Task: estimate the DFT-PBEsol result for Ge substituting for Si in Mn2Ni3Si (P63/mmc) (1 in 6).
Answer: DOS within ~0.4 eV of EF 0.707 states/eV per atom, spin polarization near the Fermi level -23.81 %, M_tot per cell 47.79 μB and maximum site-projected spin moment 3.491 μB

Q: What does DFT-HSE06 give for BaAu5 (P6/mmm, #191)?
A: The calculated energy gap is 0.00 eV.
Experimentally, it has a band gap of 0 eV (a metal, no gap).

Task: estimate the DFT-PBEsol result for the (100) surface of BaGeO3 (P212121) (6.8 Å film).
Answer: specific surface energy 0.59 J/m²

Task: estimate the r2SCAN+D3(BJ) result for BiSb5Se9 (Cm, #8) (remark: doubtful: the gap is so narrow that the bands may be inverted).
Answer: direction-averaged hole mass mh (harmonic mean) 0.209 m_e

Q: What does HISS give for the (100) surface of In3BiTe4 (I4/mmm) (12.5 Å film)?
A: The calculated energy gap is 0.00 eV.

Q: What does DFT-HSE06 give for Ti2Si (100) (I4/mcm, #140) (12.2 Å film)?
A: The calculated energy gap is 0.00 eV.

Task: estimate the DFT-PBEsol result for a substitutional K impurity at the vanadium site in B2 VRu (Pm-3m, #221) (1 in 16).
Answer: DOS within ~0.4 eV of EF 1.309 states/eV per atom

Q: What does DFT-r2SCAN give for a neutral Pd vacancy in YPtPdIn (P63mc, #186) (32-atom cell)?
A: The DOS within ~0.4 eV of EF is 0.530 states/eV per atom.

Q: What does DFT-r2SCAN give for MgCuP (P63/mmc)?
A: The formation energy is -0.46 eV atom⁻¹.

Task: estimate the DFT-HSE06 result for the (101) surface of Nb4Sn3 (I4/mmm) (3.5 Å film).
Answer: E_vac − EF 3.69 eV

Task: estimate the DFT-r2SCAN result for a neutral Mo vacancy in B2 W0.5Mo0.5 (32-atom cell).
Answer: mean outward displacement of first-shell atoms from the defect site -0.021 Å and maximum change in position of a host atom 0.027 Å

Q: What does r2SCAN+D3(BJ) give for ThOHCl (R-3m, #166)?
A: The calculated smallest direct gap is 4.463 eV.

Q: What does rVV10 give for Pd substituting for Ir in UIrSi3 (I4mm) (1 in 5)?
A: The substitution energy is 0.92 eV.

Q: What does DFT (LDA) give for ZrTi2Mn (110) (P4/mmm, #123) (8.5 Å film)?
A: The E_vac − EF is 4.25 eV.

Q: What does PET-OMat-S (machine-learned potential) give for ZrIrSb (P-42m, #111)?
A: The C44 is 60.41 GPa, the maximum phonon frequency at Γ (simulation cell) is 253.4 cm-1, the ν (Hill average) is 0.307, the isotropic aggregate VP is 4.628 km/s, the polycrystalline transverse sound velocity is 2.443 km/s and the θD^el is 290.4 K.
When ZrIrSb (F-43m) is measured, the longitudinal speed of sound is 4.479 km/s (polycrystal, 97% dense, 295 K, ultrasonic measurement), the transverse speed of sound is 2.486 km/s (polycrystal, 97% dense, 295 K, ultrasonic measurement) and the Debye temperature is 297 K (polycrystal, 97% dense, from elastic constants, from ultrasonic sound speeds).

Task: estimate the MACE-MPA-0 (machine-learned potential) result for BaPt2As2 (100) (I4/mmm, #139) (4.5 Å film).
Answer: specific surface energy 0.61 J/m²

Q: What does DFT-HSE06 give for Zn substituting for Cu in CaCu2Si (P63/mmc) (1 in 16)?
A: The substitution energy is 0.22 eV.

Q: What does DFT-r2SCAN give for YPt2Ga (P63/mmc, #194)?
A: The average volume per atom is 18.6 Å³ per atom.

Task: estimate the HSE12 result for Tl2ZrBr6 (C2/m, #12).
Answer: conduction-band effective mass 1.54 m_e

Task: estimate the DFT (LDA) result for Ba2AgSi (11-20) (R3m, #160) (4.6 Å film).
Answer: calculated energy gap 0.00 eV

Q: What does DFT-PBEsol give for neutral In on the Ti site in Ti3In (Pm-3n, #223) (32-atom cell, Ti-rich)?
A: The ΔEf is 1.13 eV.

Q: What does EV93 give for a neutral Na-on-Cr antisite in NaCrSi2O6 (C2/c) (40-atom cell)?
A: The M_tot per cell is 7.004 μB and the maximum site-projected spin moment is 2.458 μB.

Q: What does BEEF-vdW give for a neutral Pt vacancy in La2PtSi2 (C2/m) (30-atom cell)?
A: The DOS within ~0.4 eV of EF is 0.710 states/eV per atom.

Task: estimate the DFT-HSE06 result for BaSr2O3 (100) (Immm, #71) (7.4 Å film).
Answer: specific surface energy 0.95 J/m²

Q: What does DFT-r2SCAN give for a neutral N interstitial in MnPd14Ga (P4/mmm) (32-atom cell)?
A: The maximum change in position of a host atom is 0.108 Å.

Task: estimate the DFT-PBEsol result for BaMgGe (Cmcm).
Answer: average volume per atom 29.6 Å³ per atom
As measured, BaMgGe (P4/nmm) has a volume of 28.42 Å³/atom (diffraction).

Task: estimate the DFT-HSE06 result for a neutral H interstitial in MgIrP (Pnma) (24-atom cell).
Answer: DOS within ~0.4 eV of EF 0.254 states/eV per atom

Q: What does DFT-r2SCAN give for CoNiCuAl (110) (F-43m, #216) (7.9 Å film) (remark: doubtful)?
A: The E_vac − EF is 4.76 eV.

Task: estimate the DFT-r2SCAN result for Ca3Ir2Ge4 (010) (C2/m, #12) (8.6 Å film).
Answer: E_vac − EF 4.02 eV

Q: What does r2SCAN+D3(BJ) give for an isolated sheet of ordered PtSe1.4Te0.6 (Cm, #8) (1 layer)?
A: The calculated energy gap is 1.05 eV.

Task: estimate the DFT-HSE06 result for Ta3Pt4 (110) (I4/mmm, #139) (11.9 Å film).
Answer: DOS within ~0.2 eV of EF 0.390 states/eV per atom

Q: What does DFT-PBEsol give for a (100) film of LaPdSb2 (about 9 Å thick, with Sn for the outermost Sb)?
A: The E_vac − EF is 3.67 eV.